First-principles data

B3LYP predicts that wolframite InTaO₄ in P2/c, no. 13 has a calculated bandgap energy of 5.45 eV. HSE06 gives cubic SrSnO₃ in Pm3̄m, no. 221 a calculated bandgap energy of 3.25 eV. In the lab, SrSnO3 (Pnma) shows a band gap of 4.16 eV. r²SCAN+rVV10 gives Ge3As2Se6 in R-3m a calculated bandgap energy of 0.38 eV. HSE06 predicts that Ga2AlN3 in Cmc21 has a calculated bandgap energy of 4.05 eV. When Ga2AlN3 (alloy, P63mc) is measured, the band gap is 4.09 eV (film, photoluminescence peak). HSE06 gives BaPb₂Cl₆ in P3̄1m, no. 162 a calculated bandgap energy of 4.56 eV. HSE06 predicts that VSb₃C₈N₈H₂₀F₂₄ in P1, no. 1 has a calculated bandgap energy of 4.55 eV. HSEsol gives Ag₁₆InGa₈Al₇Se₃₂ in I4̄, no. 82 a calculated bandgap energy of 1.69 eV. an optimally tuned hybrid with spin-orbit coupling gives NaSrHfSbO₆ in F4̄3m, no. 216 a calculated bandgap energy of 6.42 eV. GW (G0W0 from HSE06) gives PrInTe₂ in R3̄m, no. 166 (start: HSE06) (remark: 4f levels left out) a calculated bandgap energy of 0.64 eV. r²SCANh gives MgBe₇Ge₈As₄P₁₂ in P1, no. 1 a calculated bandgap energy of 1.59 eV. HSE06 gives CsCl₂F in P4/mmm, no. 123 a calculated bandgap energy of 4.12 eV. r²SCAN+rVV10 gives Mn2CoB2 in Cmmm a calculated bandgap energy of 0.00 eV. r2SCAN gives ScHf4NbSi4 in P4/m a calculated bandgap energy of 0.00 eV. HSE06 predicts that ilmenite-type MgGeO₃ in R3̄, no. 148 has a calculated bandgap energy of 5.91 eV. In the lab, MgGeO3 (Pbca) shows an optical gap of 5.68 eV (polycrystal, 295 K, diffuse reflectance). HSE06 gives perovskite HoScO₃ (remark: 4f levels left out) a calculated bandgap energy of 6.40 eV. Measurements on HoScO3 (Pnma) find an optical gap of 5.95 eV (extrapolated as a direct gap, at an unstated temperature, by spectroscopic ellipsometry, on a film). G0W0 with spin-orbit coupling predicts that Zr₂TiO₆ in P4₂/mnm, no. 136 has a calculated bandgap energy of 4.47 eV. PBEsol gives pyrochlore Cd₂Ir₂O₇ a calculated bandgap energy of 0.00 eV. HSE06 predicts that MgIn₂GeN₄ in I4̄2m, no. 121 has a calculated bandgap energy of 1.87 eV. r²SCANh predicts that Ga₃₁O₄₅(BO₃) in P1, no. 1 has a calculated bandgap energy of 3.93 eV. HSE06 predicts that Os₂Zn₂B in Cmcm, no. 63 has a calculated bandgap energy of 0.00 eV. HSE06 predicts that LiCaAlF6 in P-31c has a calculated bandgap energy of 10.31 eV. When it is measured, the optical gap is 11.07 eV (VUV absorption edge at 112 nm). HSE06 predicts that BaSm₂Mo₄O₁₆ in C2/c, no. 15 (remark: 4f levels left out) has a calculated bandgap energy of 4.81 eV. HSE06 predicts that CaSnTeO₆ in P312, no. 149 has a calculated bandgap energy of 4.58 eV. HSE06 predicts that Sr₂MgP₂ in Cmc2₁, no. 36 has a calculated bandgap energy of 1.97 eV. HSE06 predicts that GeSeS in P2₁/c, no. 14 has a calculated bandgap energy of 2.80 eV. HSE06 predicts that Sr3Ta4O12F2 in R-3m has a calculated bandgap energy of 4.98 eV. evGW0 gives AgCdInS3 in I-42d a calculated bandgap energy of 1.80 eV. DD-r²SCANH predicts that Th2S3-type Ti₂O₃ has a calculated bandgap energy of 0.57 eV. In experiments on Ti2O3 (corundum, R-3c), the band gap is 0.1 eV (approximate, low-temperature insulating phase). HSE06 predicts that BiZn2VO6 in P-1 has a calculated bandgap energy of 4.05 eV. As measured, it has a band gap of 2.4 eV (powder, diffuse reflectance). HSE06 predicts that ZrNb(PO4)3 in R3c has a calculated bandgap energy of 4.74 eV. HSE06 gives K₂SiSeS₂ in C2/m, no. 12 a calculated bandgap energy of 3.54 eV. r2SCAN predicts that Co₂Ta₉S₆ in P6̄2m, no. 189 has a calculated bandgap energy of 0.00 eV.